Q: What does HISS give for ordered Ti3In0.5Ga0.5 (space group P-6m2, hexagonal)?
A: The calculated energy band gap is 0.0 eV.

Task: estimate the PET-MAD-S 1.6 (machine-learned potential) result for Nb2W3Mo4 (space group P-3m1, trigonal).
Answer: modulus of rigidity (Hill average) 97.79 GPa, aggregate Young's modulus Y (VRH) 250.1 GPa, stiffness matrix element C11 316.6 GPa, stiffness matrix element C12 119.4 GPa, stiffness matrix element C13 128.7 GPa and stiffness matrix element C33 306.1 GPa

Q: What does DFT-LDA give for Cs2HgPbSe4 (space group I-4) (remark: without LO-TO splitting)?
A: The highest optical phonon frequency at Γ is 201 1/cm.

Task: estimate the rigid-ion Morse (force field) result for ordered Ba0.25Sr0.25Ca0.5O (space group P4/mmm, tetragonal) (remark: doubtful: the cell and its end members may not have kept one structure).
Answer: energy of mixing ΔE_mix (reference states: BaSr3O4 and BaCa3O4, both in space group Pm-3m) 20.75 meV atom⁻¹

Q: What does MS-B86bl give for V2MoCu (space group P4/mmm, tetragonal) (remark: doubtful: it includes the strain energy of another functional's geometry)?
A: The heat of formation is 0.0 eV per atom.

Task: estimate the r2SCAN meta-GGA result for BaV2PdO8 (space group P-3, trigonal) ((11-20)-plane biaxial strain: +1%).
Answer: strain perpendicular to the (11-20) plane -0.564 %

Task: estimate the DFT (PBEsol) result for MgTe (space group Fm-3m, cubic) (pressure: 1 GPa).
Answer: ε_∞ (isotropic average) 9.100, average lattice thermal conductivity at 300 K 6.661 W/mK, κ_l,avg (300 K, no isotope scattering) 6.821 W/mK, isotropically averaged refractive index n(λ → ∞) 3.017 and refractive index difference n_e − n_o 0.000

Task: estimate the DFT-LDA result for CuPN2 (space group I-42d, tetragonal).
Answer: calculated minimum vertical band gap 2.136 eV

Q: What does DFT (PBEsol) give for AlSb3S2Se4 (space group Cm, monoclinic) (remark: doubtful)?
A: The ε_∞ (isotropic average) is 8.296 and the isotropically averaged refractive index n(λ → ∞) is 2.880.

Q: What does r2SCAN meta-GGA give for Ba2WO5 (space group Pnma, orthorhombic)?
A: The lattice parameter a is 7.422 angstrom, the unit-cell parameter b is 5.736 angstrom, the length of lattice vector c is 11.53 angstrom, the density is 7.285 g/cm^3, the mean distance to the closest neighbouring atom is 2.095 angstrom and the minimum first-shell coordination distance d_min of O is 1.834 angstrom.
In experiments on it, a = 7.383, b = 5.714, c = 11.47 Å (single crystal, single-crystal X-ray diffraction, on the paper's own axes).

Q: What does HSEsol give for BaZn2Bi2 (space group Fmmm, orthorhombic)?
A: The calculated energy band gap is 0.0 eV.

Task: estimate the DFT (PBEsol) result for Cu5Ge (space group C2/m, monoclinic).
Answer: heat of formation 0.0 eV per atom